With r2SCAN, we obtain for B<sub>2</sub>CaO<sub>6</sub>Te (Pna2<sub>1</sub>, No. 33) a net magnetic moment μ of 0.00 μ_B/atom.

Calculations on the (111) surface of TiTc (Pm-3m) with r2SCAN yield a workfunction of 3.93 eV.

With r2SCAN, we obtain for CdMgO<sub>3</sub>Zn (Cm, No. 8) a calculated band gap of 1.73 eV.

Calculations on AgB<sub>2</sub>Fe<sub>2</sub>Ni<sub>3</sub>O<sub>10</sub> (P2<sub>1</sub>/c, No. 14) with r²SCAN+U yield a bulk modulus B<sub>0</sub> of 176 GPa.

With r²SCAN+rVV10, we obtain for AsAuSi (Cc, No. 9) a calculated direct band gap of 0.64 eV.

With PBEsol, we obtain for CoPtSn2 (P-3m1) a bulk modulus B<sub>0</sub> of 144 GPa.

With r²SCAN+rVV10, we obtain for GaNO<sub>4</sub>Sn (Pc, No. 7) a calculated direct band gap of 2.02 eV.

Calculations on CuF<sub>5</sub>Mg<sub>3</sub>Sb (P2<sub>1</sub>, No. 4) with r²SCAN+rVV10 yield a formation enthalpy of -2.89 eV/atom.

With r²SCAN+U, we obtain for InIrO<sub>5</sub>Ti (Pnma, No. 62) a formation enthalpy of -2.06 eV/atom.

With r²SCAN+rVV10, we obtain for Sb<sub>2</sub>Sn<sub>2</sub>Te<sub>5</sub> (P-3m1, No. 164) a volume per atom of 32.3 Å³ per atom.

With r²SCAN+rVV10, we obtain for CCl<sub>6</sub>Ho (P-1, No. 2) a density ρ of 3.43 g/cc and an energy relative to the most stable decomposition products of 12 meV/atom.

Calculations on monoclinic O<sub>2</sub>V (P2<sub>1</sub>/c, No. 14) with r2SCAN yield a volume per atom of 9.7 Å³ per atom. In the lab, it shows a volume of 9.79 Å³/atom (diffraction).